At the HSE06 level, ordered Mg0.5Hg0.5S (space group R-3m) shows a cell parameter a of 3.967 Å, a c-axis lattice parameter of 21.45 Å, a density of 4.926 g/cm³, an average distance from each atom to its closest neighbor of 2.391 Å, a shortest S–neighbor distance in the first coordination shell of 2.317 Å and a distance from S to its farthest first-shell neighbor of 2.613 Å.
According to r²SCAN, Cu3Au2Sn (space group C2/m) (-3% isotropic strain within the (010) plane) has a cell parameter a of 8.636 Å, a cell parameter along the b axis of 3.669 Å, a c-axis lattice parameter of 6.236 Å, a density of 12.55 g/cm³, an average distance from each atom to its closest neighbor of 2.632 Å and a shortest Au–neighbor distance in the first coordination shell of 2.627 Å.
Experiment gives CuSiO3 (Pmma) a = 8.774, b = 2.833, c = 4.636 Å (orthorhombic, CuGeO3 type, powder, standard setting, X-ray diffraction, on the paper's own axes). At the rVV10 level, CuSiO3 (space group Pmma) (remark: not the ground state) shows a cell parameter a of 8.700 Å, a cell parameter along the b axis of 2.875 Å, a c-axis lattice parameter of 4.713 Å, a density of 3.934 g/cm³, an average distance from each atom to its closest neighbor of 1.705 Å and a mean nearest-neighbor distance dNN(O) of 1.650 Å.
According to r²SCAN, InAl2N3 (space group I-4m2) (at p = 10 GPa) has a cell parameter a of 3.177 Å, a c-axis lattice parameter of 13.55 Å, a density of 5.122 g/cm³, an average distance from each atom to its closest neighbor of 1.914 Å, a shortest In–neighbor distance in the first coordination shell of 2.103 Å and a distance from In to its farthest first-shell neighbor of 2.103 Å.
Experiment gives GeAsSe (Pnna) a = 5.062, b = 10.117, c = 11.687 Å (diffraction, on the paper's own axes). Experiment gives unstrained GeAsSe (Pnna) a density of 5.03 g/cm³ (X-ray density, X-ray diffraction). At the r2SCAN+D3(BJ) level, GeAsSe (space group Pnna) (-3% biaxial strain in the (001) plane) shows a cell parameter a of 4.929 Å, a cell parameter along the b axis of 9.878 Å, a c-axis lattice parameter of 12.22 Å, a density of 5.059 g/cm³, an average distance from each atom to its closest neighbor of 2.368 Å and a shortest Se–neighbor distance in the first coordination shell of 2.337 Å.
At the r2SCAN+D3(BJ) level, Mo3S4SeTe (space group Cm) (at p = 4 GPa) shows a cell parameter a of 12.43 Å, a cell parameter along the b axis of 3.219 Å, a c-axis lattice parameter of 9.681 Å, a density of 6.275 g/cm³, an average distance from each atom to its closest neighbor of 2.430 Å and a shortest Mo–neighbor distance in the first coordination shell of 2.376 Å.
According to HSE06, Cd2Zn3S2Te3 (space group R3m) (at 1.5 GPa) has a cell parameter a of 4.222 Å, a c-axis lattice parameter of 52.09 Å, a density of 5.377 g/cm³, an average distance from each atom to its closest neighbor of 2.539 Å, a shortest Zn–neighbor distance in the first coordination shell of 2.322 Å and a distance from Zn to its farthest first-shell neighbor of 2.624 Å.
At the r²SCAN level, Ca2Rh3As (space group R-3m) shows a cell parameter a of 5.523 Å, a c-axis lattice parameter of 11.92 Å, a density of 7.335 g/cm³, an average distance from each atom to its closest neighbor of 2.674 Å, a shortest Rh–neighbor distance in the first coordination shell of 2.548 Å and a distance from Rh to its farthest first-shell neighbor of 3.152 Å.
As measured, LaP (Fm-3m) has a = 6.01 Å (rock-salt) and a density of 5.22 g/cm³. According to r²SCAN, rocksalt LaP has a cell parameter a of 6.066 Å, a density of 5.055 g/cm³, an average distance from each atom to its closest neighbor of 3.033 Å and an average distance from La to its 6 nearest neighbors of 3.033 Å.
At the PBEsol level, Ag2Ga2GeO6 (space group C2/m) (at p = 9 GPa) shows a cell parameter a of 4.985 Å, a cell parameter along the b axis of 8.639 Å, a c-axis lattice parameter of 5.909 Å, a density of 6.837 g/cm³, an average distance from each atom to its closest neighbor of 1.937 Å and a shortest Ga–neighbor distance in the first coordination shell of 1.952 Å.
According to HSE06+D3, PtS2Cl2 (space group C2/m) (under uniaxial strain of +2.4% in the [010] direction) has a cell parameter a of 13.80 Å, a cell parameter along the b axis of 3.669 Å, a c-axis lattice parameter of 4.267 Å, a density of 5.128 g/cm³, an average distance from each atom to its closest neighbor of 2.210 Å and a shortest S–neighbor distance in the first coordination shell of 2.060 Å.
At the r2SCAN+D3(BJ) level, ZrVI6 (space group P-31m) (at p = 4 GPa) (remark: not the ground state) shows a cell parameter a of 6.742 Å, a c-axis lattice parameter of 6.482 Å, a density of 5.881 g/cm³, an average distance from each atom to its closest neighbor of 2.785 Å, a shortest Zr–neighbor distance in the first coordination shell of 2.824 Å and a distance from Zr to its farthest first-shell neighbor of 2.824 Å.
At the PBEsol level, ordered IrGa0.75Al0.25 (space group P4/mmm) shows a cell parameter a of 2.977 Å, a c-axis lattice parameter of 12.34 Å, a density of 15.26 g/cm³ and an average distance from each atom to its closest neighbor of 2.601 Å.
At the r²SCAN level, Sr2Fe2OSe2F2 (space group I4/mmm) (at p = 12 GPa) shows a cell parameter a of 3.990 Å, a c-axis lattice parameter of 17.13 Å, a density of 6.075 g/cm³, an average distance from each atom to its closest neighbor of 2.316 Å, a shortest Sr–neighbor distance in the first coordination shell of 2.400 Å and a distance from Sr to its farthest first-shell neighbor of 2.400 Å.
At the r²SCAN level, VNi6In (space group P4/mmm) shows a cell parameter a of 3.610 Å, a c-axis lattice parameter of 7.177 Å, a density of 9.197 g/cm³ and an average distance from each atom to its closest neighbor of 2.475 Å.
According to r2SCAN+D3(BJ), BiAsSe3 (space group R3m) (at p = 3 GPa) has a cell parameter a of 3.899 Å, a c-axis lattice parameter of 27.55 Å, a density of 7.152 g/cm³, an average distance from each atom to its closest neighbor of 2.734 Å, a shortest Se–neighbor distance in the first coordination shell of 2.629 Å and a distance from Se to its farthest first-shell neighbor of 3.006 Å.
At the PBEsol level, CsSnGaF6 (space group P1) (under uniaxial strain of -2.4% in the [001] direction) shows a cell parameter a of 5.667 Å, a cell parameter along the b axis of 5.721 Å, a c-axis lattice parameter of 5.672 Å, a density of 4.450 g/cm³, a distance from F to its farthest first-shell neighbor of 2.209 Å and an average Poisson strain of 0.463 %.
In experiments on CO (P213) at ambient pressure, a = 5.64 Å (X-ray diffraction). In experiments on CO (α, P213) at ambient pressure, the density is 1.028 g/cm³ (21 K). At the HSE06+D3 level, α-CO (at p = 1 GPa) shows a cell parameter a of 5.302 Å, a density of 1.248 g/cm³, an average distance from each atom to its closest neighbor of 1.131 Å, a shortest O–neighbor distance in the first coordination shell of 1.131 Å and a distance from O to its farthest first-shell neighbor of 1.131 Å.
According to r²SCAN, TiCoSi (space group P63mc) has a cell parameter a of 3.907 Å, a c-axis lattice parameter of 5.931 Å, a density of 5.713 g/cm³ and an average distance from each atom to its closest neighbor of 2.372 Å.
Experiment gives CaSi (Cmcm) a = 4.59, b = 10.795, c = 3.91 Å (diffraction, on the paper's own axes). Experiment gives unstrained CaSi (Cmcm) a density of 2.39 g/cm³. At the r²SCAN level, CrB-type CaSi (space group Cmcm) (under uniaxial strain of -2% in the [100] direction) shows a cell parameter a of 4.454 Å, a cell parameter along the b axis of 10.75 Å, a c-axis lattice parameter of 3.918 Å, a density of 2.414 g/cm³, an average distance from each atom to its closest neighbor of 2.753 Å and a shortest Si–neighbor distance in the first coordination shell of 2.445 Å.
At the r²SCAN level, InGaAlVAs4 (space group Pm) (under uniaxial strain of +0.8% in the [100] direction) shows a cell parameter a of 7.084 Å, a cell parameter along the b axis of 4.093 Å, a c-axis lattice parameter of 7.136 Å, a density of 4.774 g/cm³, an average distance from each atom to its closest neighbor of 2.485 Å and a shortest As–neighbor distance in the first coordination shell of 2.447 Å.
At the r²SCAN level, TaPd5 (space group P2/m) shows a cell parameter a of 3.948 Å, a cell parameter along the b axis of 3.961 Å, a c-axis lattice parameter of 6.144 Å, a density of 13.01 g/cm³, an average distance from each atom to its closest neighbor of 2.720 Å and an average distance from Ta to its 12 nearest neighbors of 2.751 Å.
According to r²SCAN, Cu3PS4 (space group I-42m) has a cell parameter a of 5.188 Å, a c-axis lattice parameter of 10.20 Å, a density of 4.231 g/cm³ and an average distance from each atom to its closest neighbor of 2.166 Å.
At the PBEsol level, Sn5Si7 (space group Cm) (at 3 GPa) shows a cell parameter a of 11.43 Å, a cell parameter along the b axis of 4.027 Å, a c-axis lattice parameter of 13.50 Å, a density of 4.245 g/cm³, an average distance from each atom to its closest neighbor of 2.422 Å and a shortest Si–neighbor distance in the first coordination shell of 2.311 Å.
According to r²SCAN, CdHgZn2S4 (space group P3m1) has a cell parameter a of 3.965 Å, a c-axis lattice parameter of 13.23 Å, a density of 5.275 g/cm³ and an average distance from each atom to its closest neighbor of 2.407 Å.
At the r²SCAN level, TiSiC2 (space group P-4m2) shows a cell parameter a of 3.190 Å, a c-axis lattice parameter of 4.619 Å, a density of 3.532 g/cm³, an average distance from each atom to its closest neighbor of 1.942 Å, a shortest Ti–neighbor distance in the first coordination shell of 2.029 Å and a distance from Ti to its farthest first-shell neighbor of 2.029 Å.
According to r²SCAN, VIr2Zn (space group P4/mmm) has a cell parameter a of 2.826 Å, a c-axis lattice parameter of 6.851 Å, a density of 15.20 g/cm³, an average distance from each atom to its closest neighbor of 2.613 Å, a shortest Ir–neighbor distance in the first coordination shell of 2.594 Å and a distance from Ir to its farthest first-shell neighbor of 2.826 Å.
At the HSE06 level, Tl3TeBr (space group C2/m) (+3% isotropic strain within the (100) plane) shows a cell parameter a of 12.05 Å, a cell parameter along the b axis of 4.750 Å, a c-axis lattice parameter of 13.94 Å, a density of 7.033 g/cm³, an average distance from each atom to its closest neighbor of 3.243 Å and a shortest Tl–neighbor distance in the first coordination shell of 3.208 Å.
According to r²SCAN, AgCu4Al3 (space group P3m1) has a cell parameter a of 2.745 Å, a c-axis lattice parameter of 16.86 Å, a density of 6.685 g/cm³ and an average distance from each atom to its closest neighbor of 2.588 Å.
At the r²SCAN level, LiYAuAl (space group F-43m) shows a cell parameter a of 6.658 Å, a density of 7.196 g/cm³ and an average distance from each atom to its closest neighbor of 2.883 Å.
At the r²SCAN level, MgMo2O4 (space group Fd-3m) (at p = 3 GPa) shows a cell parameter a of 8.484 Å, a density of 6.095 g/cm³, an average distance from each atom to its closest neighbor of 1.931 Å, a shortest Mo–neighbor distance in the first coordination shell of 2.108 Å, a distance from Mo to its farthest first-shell neighbor of 2.108 Å and a change in cell volume of -1.347 %.
At the r²SCAN level, ordered GaP0.5Sb0.5 (space group P3m1) (under uniaxial strain of -0.5% in the [1-100] direction) shows a cell parameter a of 4.068 Å, a c-axis lattice parameter of 6.766 Å, a density of 4.987 g/cm³, an average distance from each atom to its closest neighbor of 2.440 Å, a shortest P–neighbor distance in the first coordination shell of 2.369 Å and a distance from P to its farthest first-shell neighbor of 2.462 Å.